Simulation summary

formula, space group, functional, result, measured
TaScS4, C2/m, r2SCAN+rVV10, C44 51.6 GPa; C55 32.3 GPa; C66 19.7 GPa; C15 -9.0 GPa; C25 -5.6 GPa; C35 -35.3 GPa, -
Y6P3TeS2, C2/m, DFT-r2SCAN, nearest-neighbour bond length d(Y–P) 2.72 Å; nearest-neighbour bond length d(Y–S) 2.86 Å; nearest-neighbour bond length d(Y–Te) 3.02 Å, -
C14H20N2O, P-1, r2SCAN+rVV10, avg. Bader vol. (C) 7.8 Å3; avg. Bader vol. (H) 6.6 Å3; avg. Bader vol. (O) 18.5 Å3; avg. Bader vol. (N) 10.8 Å3, -
AuCuCa2Sb2, Pm, DFT-r2SCAN, PDOS(E_F) of calcium 3d orbitals per eV per atom of Ca 0.026; PDOS(E_F) of copper 3d orbitals per eV per atom of Cu 0.007; PDOS(E_F) of gold 5d orbitals per eV per atom of Au 0.006; PDOS(E_F) of antimony 5s orbitals per eV per atom of Sb 0.00; PDOS(E_F) of antimony 5p orbitals per eV per atom of Sb 0.029, -
manganese(III) fluoride, P4_2/mnm, r2SCAN+SOC, magneto-crystalline anisotropy energy density K_MCA -1.31 MJ/m³; magnetocrystalline energy -0.41 meV per magnetic atom, -
Ti4Ni2As3, Amm2, DFT-r2SCAN, "L* 75; CIELAB a* (+ red, − green) 1; CIELAB b* 1; colour coordinate C* (CIELAB) 2", -
4H-strontium manganite, P6_3/mmc, GW (G0W0@r2SCAN), calculated direct gap E_g^dir 3.69 eV; calculated E_g^SOC 3.56 eV; renormalisation factor Z at the valence-band maximum 0.70; QP weight at the CBM 0.71, "SrMnO3 (4H hexagonal perovskite, P63/mmc): band gap 2.5 eV (film, UV-Vis transmission)"
FeMgP2O7, P-1, r2SCAN+U shifted to the HSE06 gap, index of refraction at 589 nm almost perpendicular to the ab-plane 1.65; n(589 nm) at 35° from the b axis 1.68; index of refraction at 24° to the a-axis for a wavelength of 589 nm 1.69, -
SrLi2GeSe4, I-42m, DFT-r2SCAN, nearest-neighbour bond length d(Ge–Se) 2.36 Å; nearest-neighbour bond length d(Li–Se) 2.59 Å; nearest-neighbour bond length d(Sr–Se) 3.25 Å, -
Sn2InPd2RhY3, Amm2, DFT-r2SCAN, avg. Bader vol. (Y) 15.6 Å3; avg. Bader vol. (Rh) 21.7 Å3; avg. Bader vol. (Pd) 26.0 Å3; avg. Bader vol. (In) 23.4 Å3; avg. Bader vol. (Sn) 24.6 Å3, -
InZn2NaTe4, I-42m, r2SCAN+rVV10, in-plane (ab) hole effective mass 0.74 m₀; hole effective mass along the c axis 0.80 m₀, -
Al3MgCa2, R-3m, DFT-r2SCAN, bulk modulus B_0 51 GPa, -